DFT results

At the DFT-PBEsol level, ordered InGa0.5Al0.5O3 (P-6m2) (ε_[0001] = +1.6%, uniaxial) shows a theoretical E_g of 1.74 eV. According to HSE03, HfZr2SnO8 (P-4m2) has a theoretical E_g of 3.54 eV. Experiment gives WSSe (P3m1) an optical gap of 1.84 eV (film, 1 layer, photoluminescence band centre). According to r2SCAN+rVV10, WSSe (P-3m1) has a theoretical E_g of 0.82 eV. In the lab, HfO2 (phase not stated) shows a band gap of 5.55 eV. According to DFT-PBE, cubic HfO2 (Fm-3m) has a theoretical E_g of 3.75 eV. According to DFT (r2SCAN), ordered Ge2.5Si0.5N4 (Pm) ((100) plane strained biaxially by +2%, remaining dimensions unchanged) has a theoretical E_g of 2.55 eV. At the r2SCAN+rVV10 level, Nb5VN3 (Cm) ((001) plane strained biaxially by +1.5%, remaining dimensions unchanged) shows a theoretical E_g of 0.00 eV. According to HSE06@PBE, ordered Ga0.5Al0.5As0.5Sb0.5 (P3m1) (ε_[0001] = +0.8%, uniaxial) has a theoretical E_g of 0.72 eV. At the r2SCAN+D3(BJ) level, Li2Mg3As2S (P4/mmm) shows a theoretical E_g of 0.00 eV. According to rSCAN, TaNbCN (R3m) has a theoretical E_g of 0.00 eV. According to HSE06@PBE, a 2D slab of HfSSe (in-plane strain: +1.6%, biaxial) has a theoretical E_g of 1.78 eV. According to PBE0@PBE, In3Se2S (Cm) ((100) in-plane biaxial strain of -1%) has a theoretical E_g of 1.63 eV. At the HSE06@PBE level, ordered In0.75Ga0.25Se (P3m1) shows a theoretical E_g of 0.99 eV. At the PBE0@PBE level, ordered Ge1.5Si1.5N4 (Pm) (+3% shear deformation between [100] and [010]) shows a theoretical E_g of 5.52 eV. According to DFT-PBE, half-Heusler TiNiGe has a theoretical E_g of 0.64 eV. At the r2SCAN+D3(BJ) level, SnMgO2 (P4/nmm) shows a theoretical E_g of 1.70 eV. At the DFT (r2SCAN) level, ordered Cu3Sn0.5Si0.25Ge0.25 (Fmm2) ((010) in-plane biaxial strain of -3%) shows a theoretical E_g of 0.00 eV. At the HSE06@PBE level, PbGeO2 (P4/nmm) shows a theoretical E_g of 2.00 eV. In experiments on InAs0.5Sb0.5 (alloy, zinc blende, F-43m), the band gap is 0.11 eV (film, 5 K, magneto-infrared transmission). At the RPBE level, ordered InAs0.5Sb0.5 (P-4m2) shows a theoretical E_g of 0.00 eV. According to SCAN, Ga4B2N3P3 (P3m1) has a theoretical E_g of 0.00 eV. At the B3PW91 level, PbGeP2 (P3m1) (lattice parameters set to PbSiP2 values) (remark: doubtful: the step to a band edge, which was taken from another method's bands, may not hold here) shows a theoretical E_g of 0.48 eV. At the DFT (r2SCAN) level, zirconium carbide (P-6m2) shows a theoretical E_g of 0.00 eV. According to PBE0, ordered Ge0.75Si0.25 (P-6m2) (ε_[0001] = +1%, uniaxial) has a theoretical E_g of 1.47 eV. According to DFT (r2SCAN), Ni9Al2Ge (P4/mmm) (+0.75% biaxial strain in the (100) plane) has a theoretical E_g of 0.00 eV. In experiments on BaO (Fm-3m), the band gap is 4.2 eV (single crystal). At the rev-vdW-DF2 level, rock-salt barium oxide (Fm-3m) shows a theoretical E_g of 1.97 eV.